Relaxed structures from a DFT study of Y on C's site in SiC (F-43m)

They can include metastable forms and reference structures, such as a clean host or a free molecule. Learned potentials proposed many of the starting structures, and made any amorphous part.

A periodic cell (C35Si36Y, charge -1), relaxed in HSE06 with forces of up to 0.19 eV/Å left:
72
Lattice="0 -4.3567 8.7134 8.7134 0 4.3567 -4.3567 8.7134 0" pbc="T T T"
Y 1.071 1.989 1.051
C -1.117 3.289 1.056
Si 2.224 -0.089 2.208
Si -2.208 4.368 2.215
Si 0.004 6.518 2.175
Si -0.59 2.65 2.751
C 1.102 7.597 3.248
C 1.074 -1.147 3.291
C -1.145 1.005 3.324
C 3.322 1.062 3.296
C 1.111 3.276 3.264
C 3.273 5.425 3.259
C -1.097 5.47 3.267
Si 4.393 -0.017 4.345
Si 6.529 2.149 4.339
Si 2.195 2.152 4.335
Si 4.36 4.34 4.346
Si 2.168 6.498 4.339
Si 4.296 8.6 4.306
Si 0.008 -0.035 4.353
Si -0.049 4.347 4.367
Si -2.18 6.525 4.359
C 3.289 -1.095 5.392
C 1.09 1.086 5.417
C 3.268 3.255 5.42
C 1.1 5.411 5.413
C 5.429 5.439 5.44
C 3.217 7.547 5.436
C 5.471 1.075 5.46
C -1.106 3.241 5.483
C -3.265 5.416 5.455
Si -0.014 -2.212 6.522
Si 2.226 0.012 6.492
Si 6.56 -0.034 6.52
Si -0.003 2.164 6.529
Si 4.357 2.188 6.521
Si -2.2 4.314 6.548
Si 2.179 4.334 6.52
Si 0.053 6.535 6.478
Si 4.337 6.52 6.534
C 1.072 -1.072 7.584
C 5.495 -1.114 7.601
C -1.103 1.068 7.602
C 3.275 1.119 7.6
C -3.28 3.195 7.58
C 1.092 3.244 7.61
C 5.394 3.265 7.634
C -1.038 5.361 7.551
C 3.258 5.42 7.619
Si 2.767 -1.703 8.117
Si 6.544 -2.193 8.698
Si -0.013 0.038 8.686
Si 4.378 -0.011 8.651
Si -2.189 2.16 8.703
Si 2.189 2.177 8.69
Si -0.008 4.318 8.699
Si 4.33 4.341 8.717
Si 6.484 2.18 8.755
C 5.426 -3.29 9.768
C 3.29 -1.089 9.817
C 7.626 -1.114 9.804
C 1.102 1.072 9.789
C 5.419 1.057 9.805
C -1.057 3.199 9.78
C 3.253 3.246 9.801
Si 4.363 -2.214 10.885
Si 2.198 0.023 10.889
Si 6.525 -0.026 10.876
Si 4.347 2.146 10.872
Si 2.16 4.337 10.866
C 7.579 -3.293 11.929
C 5.444 -1.109 11.973

A periodic cell (C35Si36Y, charge +1), relaxed in HSE06 with forces of up to 0.31 eV/Å left:
72
Lattice="0 -4.3567 8.7134 8.7134 0 4.3567 -4.3567 8.7134 0" pbc="T T T"
C -1.156 3.348 1.011
Y 1.138 1.133 2.032
Si -2.257 4.439 2.159
Si 0.092 6.468 2.156
Si 2.774 -0.594 2.642
Si -0.584 2.788 2.646
C 3.27 5.435 3.242
C 1.088 -1.088 3.29
C -1.091 1.102 3.286
C 3.301 1.087 3.293
C 1.108 3.29 3.293
C -1.081 5.453 3.252
C 1.137 7.616 3.25
Si 6.527 2.186 4.324
Si 4.359 4.365 4.327
Si 2.209 6.537 4.337
Si -0.004 0.01 4.406
Si 4.421 -0.023 4.392
Si 2.206 2.2 4.412
Si 0.001 4.397 4.402
Si -2.159 6.511 4.404
C 1.1 1.107 5.44
C 3.292 3.287 5.439
C -3.272 5.433 5.446
C 1.122 5.471 5.436
C 5.413 5.501 5.412
C 3.275 7.653 5.425
C 3.287 -1.089 5.464
C 5.477 1.112 5.453
C -1.083 3.27 5.456
Si -0.01 -2.168 6.501
Si 2.196 0.017 6.516
Si 6.545 0.016 6.524
Si 0.001 2.193 6.536
Si 4.364 2.189 6.532
Si -2.171 4.349 6.521
Si 2.196 4.373 6.527
Si 0.038 6.547 6.521
Si 4.344 6.564 6.515
C 1.072 -1.054 7.548
C 5.461 -1.075 7.609
C -1.092 1.09 7.594
C 3.279 1.09 7.604
C -3.263 3.243 7.567
C 1.112 3.269 7.6
C 5.415 3.291 7.612
C -1.043 5.429 7.555
C 3.274 5.471 7.61
Si 2.215 -2.147 8.526
Si 6.533 -2.168 8.69
Si 0.005 0.011 8.668
Si 4.358 -0.008 8.687
Si -2.181 2.18 8.671
Si 2.197 2.178 8.685
Si 6.492 2.209 8.744
Si 0.02 4.359 8.671
Si 4.34 4.369 8.701
C -1.01 3.198 9.723
C 5.442 -3.273 9.77
C 3.264 -1.124 9.773
C 7.611 -1.084 9.781
C 1.132 1.044 9.762
C 5.425 1.078 9.792
C 3.265 3.265 9.78
Si 4.374 -2.187 10.859
Si 2.202 -0.013 10.862
Si 6.526 0.003 10.876
Si 4.346 2.167 10.861
Si 2.177 4.354 10.852
C 7.588 -3.242 11.914
C 5.436 -1.09 11.957
Si 4.319 4.343 12.914

A periodic cell (C35Si36Y, charge +4, net moment 1 μB), relaxed in DD-RSH-CAM with forces of up to 0.16 eV/Å left:
72
Lattice="0 -4.3567 8.7134 8.7134 0 4.3567 -4.3567 8.7134 0" pbc="T T T"
C -1.159 3.317 1.062
Si -0.24 2.205 2.19
Si -2.234 4.379 2.184
Si 0.075 6.463 2.194
Si 2.652 -0.602 2.813
C 1.084 3.197 3.168
C 1.03 -1.151 3.348
C -1.161 1.08 3.309
C 3.297 1.075 3.275
C -1.109 5.439 3.275
C 3.248 5.438 3.264
C 1.095 7.616 3.28
Si 2.162 2.191 4.339
Si -0.024 4.314 4.334
Si -0.043 0.017 4.377
Si 4.442 0.008 4.423
Si 8.467 -0.012 4.351
Si 6.487 2.216 4.352
Si 4.33 4.37 4.363
Si 2.166 6.502 4.354
Si -2.221 6.421 4.467
C 1.04 1.149 5.397
C 3.252 3.259 5.427
C 1.099 5.394 5.402
C 3.247 -1.09 5.453
C 5.455 1.117 5.479
C -1.117 3.288 5.464
C -3.324 5.407 5.507
C 5.409 5.464 5.458
C 3.195 7.6 5.493
Si 2.136 0.125 6.436
Si -0.048 -2.169 6.53
Si -0.035 2.204 6.542
Si 4.345 2.203 6.536
Si 2.183 4.342 6.53
Si 0.082 6.515 6.473
Si 4.322 6.518 6.546
Si 6.499 0.001 6.567
Si -2.208 4.36 6.561
C 5.425 -1.091 7.635
C 1.03 -1.014 7.554
C -1.116 1.127 7.641
C 3.255 1.093 7.618
C 1.09 3.255 7.616
C 5.421 3.28 7.634
C 3.244 5.44 7.632
C -1.068 5.461 7.623
C -3.288 3.354 7.739
Si 2.656 -1.566 8.085
Si 6.538 -2.168 8.712
Si -0.033 0.032 8.714
Si 4.426 0.088 8.725
Si 2.179 2.183 8.717
Si 6.496 2.214 8.745
Si 0.086 4.346 8.709
Si 4.32 4.346 8.721
Si -2.209 2.18 8.758
Y 2.071 -3.261 9.809
C 5.452 -3.263 9.799
C 3.291 -1.085 9.766
C 7.592 -1.07 9.813
C 1.101 1.067 9.781
C -1.062 3.265 9.849
C 3.249 3.267 9.821
C 5.437 1.144 9.857
Si 4.445 -2.158 10.895
Si 2.174 0.001 10.864
Si 6.525 0.031 10.911
Si 4.324 2.207 10.93
Si 2.161 4.355 10.885
C 7.548 -3.225 11.968
C 5.421 -1.053 11.987

A periodic cell (C35Si36Y, charge +3), relaxed in DD-RSH-CAM with forces of up to 0.38 eV/Å left:
72
Lattice="0 -4.3567 8.7134 8.7134 0 4.3567 -4.3567 8.7134 0" pbc="T T T"
C -1.162 3.313 1.059
Si -0.237 2.203 2.186
Si -2.231 4.375 2.188
Si 0.062 6.472 2.207
Si 2.656 -0.587 2.818
C 1.081 3.199 3.171
C -1.158 1.082 3.31
C 3.309 1.094 3.28
C -1.108 5.42 3.278
C 3.248 5.435 3.263
C 1.11 7.614 3.28
C 1.022 -1.153 3.35
Si 2.164 2.194 4.338
Si -0.026 4.313 4.34
Si -0.038 0.016 4.377
Si 4.429 -0.001 4.405
Si 8.466 -0.008 4.351
Si 6.481 2.212 4.351
Si 4.33 4.371 4.362
Si 2.163 6.502 4.354
Si -2.216 6.435 4.452
C 3.245 -1.089 5.45
C 1.05 1.145 5.4
C 3.25 3.267 5.427
C 1.091 5.402 5.409
C 5.447 1.111 5.474
C -1.116 3.28 5.468
C -3.313 5.412 5.505
C 5.411 5.464 5.461
C 3.197 7.599 5.491
Si -0.044 -2.164 6.53
Si 2.143 0.11 6.452
Si -0.03 2.199 6.542
Si 4.344 2.206 6.534
Si 2.177 4.344 6.532
Si 0.065 6.528 6.492
Si 6.5 0.003 6.564
Si -2.206 4.356 6.564
Si 4.323 6.522 6.55
C 1.02 -1.007 7.548
C 5.445 -1.088 7.634
C -1.118 1.126 7.64
C 3.256 1.113 7.616
C 1.085 3.256 7.619
C 5.419 3.281 7.635
C -1.057 5.444 7.619
C 3.245 5.438 7.632
C -3.297 3.35 7.737
Si 2.647 -1.586 8.085
Si 6.54 -2.166 8.711
Si -0.034 0.03 8.713
Si 4.413 0.076 8.709
Si 2.175 2.184 8.717
Si 6.495 2.213 8.743
Si 0.078 4.343 8.715
Si 4.325 4.349 8.724
Si -2.209 2.184 8.759
Y 2.106 -3.275 9.816
C 5.455 -3.262 9.8
C 3.298 -1.077 9.762
C 7.591 -1.068 9.813
C 1.094 1.069 9.787
C 5.431 1.14 9.848
C 3.249 3.269 9.818
C -1.053 3.254 9.85
Si 4.436 -2.154 10.889
Si 2.171 -0.003 10.861
Si 6.52 0.032 10.908
Si 4.322 2.206 10.926
Si 2.162 4.352 10.886
C 7.549 -3.222 11.965
C 5.419 -1.052 11.985

A periodic cell (C35Si36Y, charge +2, net moment 1 μB), relaxed in DD-RSH-CAM with forces of up to 0.30 eV/Å left:
72
Lattice="0 -4.3567 8.7134 8.7134 0 4.3567 -4.3567 8.7134 0" pbc="T T T"
C -1.161 3.318 1.071
Si -0.186 2.221 2.208
Si -2.226 4.375 2.188
Si 0.052 6.475 2.203
Si 2.645 -0.578 2.809
C 1.075 3.257 3.228
C -1.156 1.086 3.311
C 3.304 1.1 3.289
C -1.111 5.428 3.283
C 3.249 5.435 3.259
C 1.104 7.614 3.278
C 1.017 -1.154 3.353
Si 8.562 -0.017 4.336
Si 2.159 2.212 4.345
Si -0.042 0.019 4.373
Si 4.424 0.001 4.407
Si 6.503 2.202 4.356
Si -0.019 4.333 4.357
Si 4.333 4.371 4.36
Si 2.172 6.512 4.357
Si -2.219 6.439 4.453
C 1.049 1.146 5.401
C 3.254 3.272 5.436
C 1.087 5.421 5.424
C 3.242 -1.088 5.454
C 5.452 1.11 5.475
C -1.113 3.28 5.461
C -3.313 5.407 5.506
C 5.412 5.464 5.461
C 3.212 7.598 5.471
Si -0.047 -2.174 6.535
Si 2.141 0.108 6.454
Si -0.033 2.2 6.541
Si 4.349 2.207 6.534
Si 2.172 4.352 6.536
Si 0.059 6.529 6.498
Si 4.32 6.528 6.542
Si 6.522 0.002 6.553
Si -2.212 4.335 6.562
C 1.016 -1.008 7.55
C 5.449 -1.089 7.627
C -1.114 1.117 7.636
C 3.254 1.115 7.611
C 1.077 3.261 7.621
C 5.422 3.281 7.637
C -1.074 5.435 7.622
C 3.246 5.439 7.633
C -3.299 3.27 7.659
Si 2.64 -1.596 8.088
Si 6.536 -2.168 8.711
Si -0.038 0.024 8.717
Si 4.412 0.07 8.698
Si -2.216 2.179 8.738
Si 2.17 2.187 8.713
Si 6.502 2.205 8.737
Si 0.052 4.347 8.72
Si 4.324 4.346 8.725
C 5.449 -3.266 9.799
C 3.297 -1.071 9.764
C 7.594 -1.074 9.813
C 1.091 1.07 9.786
C 5.434 1.122 9.828
C -1.072 3.257 9.842
C 3.246 3.262 9.812
Y 2.034 -3.224 9.862
Si 4.428 -2.156 10.89
Si 2.167 0.003 10.875
Si 6.52 0.025 10.904
Si 4.332 2.186 10.907
Si 2.166 4.352 10.89
C 7.558 -3.241 11.964
C 5.426 -1.06 11.988

A periodic cell (C35Si36Y, charge +1), relaxed in DD-RSH-CAM with forces of up to 0.23 eV/Å left:
72
Lattice="0 -4.3567 8.7134 8.7134 0 4.3567 -4.3567 8.7134 0" pbc="T T T"
C -1.15 3.347 1.015
Y 1.325 1.304 1.915
Si -2.257 4.437 2.15
Si 0.091 6.473 2.147
Si -0.569 2.772 2.635
Si 2.742 -0.619 2.656
C 3.272 5.433 3.24
C -1.091 5.46 3.245
C 1.129 7.605 3.249
C 1.065 -1.082 3.275
C -1.086 1.111 3.263
C 3.324 1.052 3.309
C 1.103 3.314 3.301
Si 6.537 2.176 4.325
Si 4.357 4.363 4.328
Si 2.193 6.513 4.341
Si 0.005 0.03 4.375
Si 4.436 -0.032 4.407
Si 2.202 2.19 4.419
Si -0.013 4.391 4.409
Si -2.177 6.513 4.414
C 1.096 1.113 5.435
C 3.292 3.281 5.439
C 1.107 5.448 5.43
C 5.41 5.494 5.417
C 3.218 7.595 5.426
C 3.284 -1.091 5.465
C 5.478 1.105 5.455
C -1.099 3.262 5.455
C -3.276 5.436 5.45
Si -0.023 -2.168 6.509
Si 2.191 0.031 6.507
Si 6.552 0 6.518
Si -0.004 2.188 6.535
Si 4.367 2.181 6.53
Si -2.187 4.342 6.536
Si 2.189 4.365 6.526
Si 0.042 6.535 6.518
Si 4.321 6.56 6.506
C 1.062 -1.027 7.523
C -1.028 5.418 7.535
C 5.454 -1.081 7.612
C -1.098 1.093 7.598
C 3.278 1.09 7.607
C -3.277 3.248 7.588
C 1.105 3.264 7.603
C 5.423 3.287 7.611
C 3.269 5.456 7.611
Si 2.24 -2.109 8.457
Si 6.536 -2.17 8.69
Si 0.005 0.017 8.663
Si 4.352 -0.019 8.691
Si -2.194 2.186 8.674
Si 2.198 2.181 8.685
Si 0.021 4.362 8.674
Si 4.34 4.368 8.706
Si 6.482 2.196 8.753
C -1.025 3.213 9.732
C 5.449 -3.278 9.774
C 3.257 -1.132 9.781
C 7.615 -1.078 9.77
C 1.126 1.053 9.762
C 5.421 1.075 9.79
C 3.267 3.263 9.782
Si 4.388 -2.196 10.865
Si 2.203 0.004 10.865
Si 6.529 0.001 10.871
Si 4.351 2.178 10.875
Si 2.19 4.357 10.866
C 7.598 -3.253 11.935
C 5.438 -1.092 11.961
Si 4.327 4.357 13.047

A periodic cell (C35Si36Y, net moment 1 μB), relaxed in DD-RSH-CAM with forces of up to 0.28 eV/Å left:
72
Lattice="0 -4.3567 8.7134 8.7134 0 4.3567 -4.3567 8.7134 0" pbc="T T T"
Y 1.085 2.032 1.066
C -1.112 3.293 1.06
Si 2.208 -0.171 2.198
Si -2.212 4.374 2.21
Si 0.012 6.516 2.176
Si -0.589 2.647 2.749
C 3.26 1.063 3.237
C 1.059 -1.155 3.289
C -1.159 1.006 3.321
C 1.104 3.287 3.255
C 3.276 5.431 3.264
C -1.096 5.469 3.264
C 1.101 7.605 3.25
Si 4.366 -0.015 4.326
Si 2.176 2.162 4.329
Si 6.526 2.155 4.349
Si 4.357 4.336 4.345
Si 2.165 6.5 4.338
Si 4.314 8.54 4.317
Si -0.006 -0.035 4.356
Si -0.043 4.359 4.37
Si -2.179 6.519 4.362
C 3.28 -1.092 5.394
C 1.08 1.089 5.409
C 5.449 1.076 5.444
C 3.263 3.249 5.412
C 1.107 5.416 5.414
C 5.425 5.438 5.436
C 3.221 7.554 5.445
C -1.104 3.244 5.474
C -3.262 5.417 5.454
Si 0.004 -2.206 6.528
Si 2.218 0.026 6.487
Si 6.538 -0.032 6.521
Si -0.003 2.168 6.526
Si 4.348 2.189 6.52
Si -2.187 4.32 6.541
Si 2.18 4.329 6.52
Si 0.06 6.537 6.473
Si 4.327 6.502 6.538
C 1.081 -1.066 7.59
C 5.487 -1.113 7.609
C -1.1 1.065 7.595
C 3.273 1.118 7.602
C -3.265 3.199 7.585
C 1.094 3.243 7.61
C 5.399 3.262 7.628
C -1.029 5.364 7.553
C 3.256 5.412 7.621
Si 2.772 -1.7 8.116
Si 6.548 -2.195 8.698
Si -0.011 0.048 8.684
Si 4.382 0.004 8.656
Si -2.183 2.143 8.695
Si 2.192 2.183 8.692
Si 0.01 4.321 8.698
Si 4.335 4.337 8.714
Si 6.476 2.178 8.76
C 5.443 -3.288 9.784
C 3.287 -1.078 9.812
C 7.627 -1.122 9.81
C 1.103 1.078 9.787
C 5.424 1.059 9.815
C -1.057 3.197 9.769
C 3.262 3.249 9.809
Si 4.362 -2.206 10.875
Si 2.2 0.037 10.891
Si 6.527 -0.033 10.879
Si 4.349 2.145 10.873
Si 2.18 4.337 10.884
C 7.632 -3.291 11.984
C 5.442 -1.117 11.973

A periodic cell (C35Si36Y, charge -1), relaxed in DD-RSH-CAM with forces of up to 0.16 eV/Å left:
72
Lattice="0 -4.3567 8.7134 8.7134 0 4.3567 -4.3567 8.7134 0" pbc="T T T"
C -1.128 3.315 1.065
Si 2.209 -0.018 2.197
Si -2.203 4.378 2.224
Si 0.002 6.537 2.175
Si -0.574 2.647 2.744
C 1.078 -1.128 3.277
C -1.148 1.002 3.314
C 3.336 1.061 3.312
C 1.118 3.263 3.251
C 3.267 5.411 3.253
C -1.089 5.478 3.269
C 1.111 7.602 3.258
Si 0.012 -0.027 4.348
Si 2.199 2.154 4.326
Si 4.361 4.342 4.349
Si -2.175 6.541 4.349
Si 2.153 6.474 4.336
Si 4.295 8.476 4.302
Si 4.4 -0.015 4.355
Si 6.523 2.165 4.355
Si -0.045 4.341 4.361
C 3.291 -1.092 5.396
C 1.095 1.09 5.413
C 3.271 3.256 5.422
C 1.09 5.401 5.417
C 5.43 5.445 5.444
C 3.192 7.517 5.445
C 5.476 1.076 5.469
C -1.105 3.235 5.475
C -3.258 5.426 5.451
Si 0.005 -2.194 6.517
Si 2.234 0.025 6.492
Si 6.549 -0.044 6.526
Si 0.004 2.169 6.525
Si 4.358 2.193 6.526
Si -2.193 4.312 6.538
Si 2.181 4.334 6.522
Si 0.046 6.531 6.482
Si 4.34 6.518 6.543
C 5.489 -1.124 7.607
C 1.083 -1.043 7.571
C -1.1 1.076 7.599
C 3.278 1.126 7.609
C -3.27 3.166 7.555
C 1.093 3.25 7.614
C 5.397 3.27 7.636
C -1.046 5.36 7.557
C 3.26 5.419 7.625
Si 2.764 -1.7 8.13
Si 6.546 -2.194 8.704
Si 4.371 -0.019 8.655
Si -0.008 0.065 8.688
Si -2.179 2.16 8.707
Si 2.189 2.187 8.697
Si 6.486 2.177 8.745
Si -0.003 4.325 8.709
Si 4.336 4.343 8.719
Y 0.899 -2.425 9.601
C 5.445 -3.288 9.793
C 3.276 -1.104 9.825
C 7.628 -1.111 9.806
C 5.424 1.046 9.795
C 1.102 1.088 9.792
C -1.069 3.224 9.786
C 3.263 3.251 9.811
Si 4.358 -2.213 10.896
Si 2.183 -0.001 10.877
Si 6.528 -0.024 10.878
Si 4.345 2.122 10.858
Si 2.187 4.34 10.896
C 7.638 -3.282 11.989
C 5.45 -1.107 11.975

A periodic cell (C35Si36Y, charge +5), relaxed in DD-RSH-CAM with forces of up to 0.14 eV/Å left:
72
Lattice="0 -4.3567 8.7134 8.7134 0 4.3567 -4.3567 8.7134 0" pbc="T T T"
C -1.165 3.313 1.055
Si -0.256 2.2 2.188
Si -2.247 4.375 2.171
Si 0.075 6.455 2.18
Si 2.645 -0.62 2.786
C 1.077 3.187 3.161
C 1.035 -1.147 3.33
C -1.172 1.068 3.304
C 3.27 1.051 3.266
C -1.12 5.448 3.263
C 3.242 5.432 3.258
C 1.079 7.609 3.273
Si 8.454 -0.02 4.344
Si 2.147 2.179 4.339
Si 6.48 2.212 4.344
Si -0.03 4.312 4.326
Si 2.162 6.493 4.349
Si -0.051 0.01 4.372
Si 4.442 0 4.425
Si 4.32 4.358 4.356
Si -2.228 6.412 4.465
C 1.026 1.14 5.397
C 3.242 3.244 5.423
C 1.097 5.382 5.394
C 5.399 5.454 5.446
C 3.24 -1.098 5.451
C 5.448 1.112 5.468
C -1.126 3.288 5.457
C -3.334 5.404 5.493
C 3.187 7.591 5.491
Si 2.123 0.123 6.424
Si -0.053 -2.178 6.522
Si -0.046 2.2 6.538
Si 4.341 2.191 6.528
Si 2.179 4.331 6.525
Si -2.22 4.362 6.549
Si 0.088 6.504 6.455
Si 4.316 6.504 6.535
Si 6.49 -0.003 6.558
C 5.408 -1.1 7.629
C 1.039 -1.035 7.561
C -1.123 1.117 7.632
C 3.243 1.068 7.616
C 1.082 3.25 7.611
C 5.412 3.272 7.626
C 3.237 5.435 7.623
C -1.084 5.475 7.614
C -3.288 3.357 7.734
Si 2.677 -1.539 8.077
Si 6.535 -2.179 8.709
Si -0.04 0.027 8.707
Si 4.433 0.09 8.728
Si -2.221 2.165 8.745
Si 2.168 2.176 8.714
Si 6.491 2.211 8.737
Si 0.085 4.35 8.702
Si 4.31 4.34 8.711
Y 2.052 -3.255 9.794
C 5.448 -3.27 9.794
C 3.277 -1.09 9.77
C 7.588 -1.078 9.807
C 1.092 1.061 9.773
C -1.082 3.262 9.831
C 3.243 3.259 9.813
C 5.436 1.141 9.855
Si 4.441 -2.175 10.89
Si 2.164 0 10.862
Si 6.519 0.02 10.905
Si 4.316 2.201 10.923
Si 2.157 4.35 10.877
C 7.541 -3.229 11.961
C 5.412 -1.064 11.978

A periodic cell (C35Si36Y, charge -1, net moment 2 μB), relaxed in DD-RSH-CAM with forces of up to 0.23 eV/Å left:
72
Lattice="0 -4.3567 8.7134 8.7134 0 4.3567 -4.3567 8.7134 0" pbc="T T T"
Y 1.087 2.003 1.074
C -1.108 3.29 1.062
Si 2.204 -0.164 2.196
Si -2.209 4.374 2.203
Si 0.01 6.518 2.17
Si -0.583 2.645 2.749
C 3.261 1.063 3.243
C 1.1 7.608 3.249
C 1.06 -1.158 3.288
C -1.158 1.004 3.324
C 1.108 3.289 3.258
C 3.277 5.432 3.265
C -1.095 5.469 3.262
Si 4.368 -0.014 4.336
Si 2.178 2.159 4.338
Si 2.166 6.504 4.344
Si 4.318 8.551 4.318
Si -0.005 -0.038 4.36
Si 6.531 2.154 4.355
Si 4.358 4.336 4.351
Si -0.041 4.36 4.374
Si -2.177 6.519 4.365
C 3.278 -1.092 5.392
C 1.078 1.085 5.41
C 5.451 1.076 5.445
C 3.264 3.248 5.412
C 1.11 5.417 5.414
C 5.426 5.438 5.436
C 3.226 7.558 5.442
C -1.102 3.245 5.474
C -3.261 5.417 5.453
Si 0.001 -2.208 6.521
Si 2.217 0.024 6.483
Si 6.539 -0.032 6.515
Si -0.004 2.168 6.523
Si 4.348 2.189 6.516
Si -2.187 4.32 6.536
Si 2.179 4.329 6.514
Si 0.059 6.541 6.465
Si 4.326 6.501 6.532
C 1.077 -1.068 7.593
C 5.486 -1.112 7.609
C -1.101 1.065 7.597
C 3.271 1.118 7.602
C -3.266 3.197 7.585
C 1.093 3.242 7.61
C 5.401 3.262 7.627
C -1.028 5.363 7.55
C 3.255 5.412 7.621
Si 2.767 -1.703 8.115
Si 6.546 -2.195 8.703
Si -0.014 0.049 8.694
Si 4.379 0.005 8.662
Si -2.181 2.142 8.7
Si 2.192 2.183 8.698
Si 0.007 4.321 8.703
Si 4.336 4.338 8.719
Si 6.479 2.181 8.764
C 5.439 -3.289 9.781
C 3.284 -1.076 9.809
C 7.625 -1.123 9.809
C 1.102 1.081 9.788
C 5.425 1.058 9.814
C -1.062 3.199 9.771
C 3.262 3.249 9.807
Si 4.357 -2.207 10.87
Si 2.203 0.043 10.884
Si 6.526 -0.032 10.874
Si 4.348 2.146 10.868
Si 2.177 4.339 10.874
C 7.627 -3.29 11.977
C 5.442 -1.118 11.972

A periodic cell (C35Si36Y, charge -1), relaxed in DD-RSH-CAM with forces of up to 0.19 eV/Å left:
72
Lattice="0 -4.3567 8.7134 8.7134 0 4.3567 -4.3567 8.7134 0" pbc="T T T"
Y 1.07 1.993 1.05
C -1.118 3.29 1.057
Si 2.224 -0.09 2.207
Si -2.209 4.369 2.214
Si 0.004 6.518 2.174
Si -0.59 2.648 2.75
C 1.102 7.597 3.248
C 1.074 -1.146 3.291
C -1.146 1.004 3.325
C 3.321 1.062 3.296
C 1.111 3.277 3.264
C 3.273 5.425 3.259
C -1.097 5.469 3.267
Si 4.393 -0.017 4.345
Si 6.528 2.149 4.34
Si 2.195 2.153 4.334
Si 4.36 4.34 4.346
Si 2.168 6.498 4.338
Si 4.295 8.598 4.307
Si 0.008 -0.035 4.353
Si -0.048 4.347 4.367
Si -2.18 6.526 4.359
C 3.288 -1.095 5.393
C 1.09 1.087 5.417
C 3.268 3.255 5.42
C 1.1 5.411 5.412
C 5.428 5.439 5.44
C 3.216 7.546 5.436
C 5.471 1.074 5.461
C -1.105 3.24 5.482
C -3.264 5.416 5.454
Si -0.013 -2.212 6.522
Si 2.226 0.013 6.491
Si 6.56 -0.034 6.521
Si -0.004 2.164 6.529
Si 4.357 2.189 6.522
Si -2.2 4.314 6.547
Si 2.18 4.334 6.521
Si 0.054 6.534 6.477
Si 4.337 6.521 6.534
C -1.038 5.36 7.549
C 1.072 -1.072 7.583
C 5.494 -1.114 7.601
C -1.103 1.068 7.602
C 3.276 1.118 7.6
C -3.28 3.196 7.58
C 1.092 3.244 7.61
C 5.395 3.264 7.634
C 3.258 5.42 7.619
Si 2.766 -1.705 8.117
Si 6.544 -2.192 8.698
Si -0.013 0.039 8.686
Si 4.378 -0.01 8.652
Si -2.189 2.16 8.702
Si 2.189 2.177 8.69
Si -0.008 4.319 8.699
Si 4.33 4.34 8.717
Si 6.483 2.18 8.756
C 5.426 -3.29 9.768
C 3.29 -1.089 9.817
C 7.626 -1.114 9.804
C 1.103 1.073 9.789
C 5.419 1.057 9.806
C -1.057 3.199 9.779
C 3.253 3.246 9.802
Si 4.364 -2.214 10.884
Si 2.198 0.023 10.889
Si 6.525 -0.027 10.877
Si 4.347 2.147 10.872
Si 2.16 4.337 10.867
C 7.58 -3.292 11.93
C 5.444 -1.109 11.973

A periodic cell (C35Si36Y, charge +1, net moment 2 μB), relaxed in DD-RSH-CAM with forces of up to 0.12 eV/Å left:
72
Lattice="0 -4.3567 8.7134 8.7134 0 4.3567 -4.3567 8.7134 0" pbc="T T T"
C -1.156 3.344 1.009
Y 1.134 1.134 2.012
Si -2.251 4.43 2.162
Si 0.086 6.476 2.159
Si 2.771 -0.593 2.641
Si -0.582 2.786 2.645
C 3.272 5.436 3.243
C 1.084 -1.091 3.29
C -1.098 1.099 3.285
C 3.305 1.089 3.292
C 1.111 3.293 3.292
C -1.082 5.452 3.252
C 1.142 7.615 3.251
Si 6.525 2.185 4.323
Si 4.359 4.365 4.327
Si 2.208 6.532 4.339
Si -0.006 0.01 4.405
Si 4.417 -0.028 4.388
Si 2.206 2.2 4.413
Si -0.003 4.39 4.399
Si -2.155 6.518 4.402
C 1.099 1.107 5.44
C 5.472 1.107 5.447
C 3.292 3.287 5.439
C -3.268 5.439 5.444
C 1.118 5.465 5.434
C 5.419 5.494 5.417
C 3.274 7.648 5.426
C 3.288 -1.088 5.47
C -1.084 3.27 5.462
Si -0.009 -2.166 6.502
Si 2.196 0.018 6.518
Si 6.543 0.014 6.519
Si 0.001 2.192 6.538
Si 4.364 2.187 6.53
Si -2.172 4.351 6.523
Si 2.196 4.37 6.528
Si 0.038 6.544 6.523
Si 4.345 6.559 6.513
C 1.071 -1.052 7.55
C 5.461 -1.076 7.608
C -1.091 1.089 7.596
C 3.278 1.092 7.605
C -3.261 3.242 7.568
C 1.112 3.268 7.602
C 5.409 3.29 7.612
C -1.042 5.429 7.557
C 3.273 5.469 7.61
Si 2.218 -2.144 8.527
Si 6.534 -2.167 8.689
Si 0.005 0.012 8.673
Si 4.361 -0.003 8.685
Si -2.181 2.178 8.673
Si 2.197 2.179 8.687
Si 6.497 2.214 8.74
Si 0.021 4.358 8.673
Si 4.342 4.371 8.702
C -1.013 3.2 9.722
C 5.443 -3.272 9.77
C 3.266 -1.118 9.774
C 7.61 -1.084 9.782
C 1.126 1.051 9.768
C 5.43 1.084 9.79
C 3.266 3.267 9.781
Si 4.374 -2.184 10.857
Si 2.202 -0.008 10.861
Si 6.528 0.005 10.875
Si 4.347 2.168 10.861
Si 2.178 4.355 10.852
C 7.589 -3.241 11.914
C 5.437 -1.089 11.956
Si 4.318 4.341 12.914
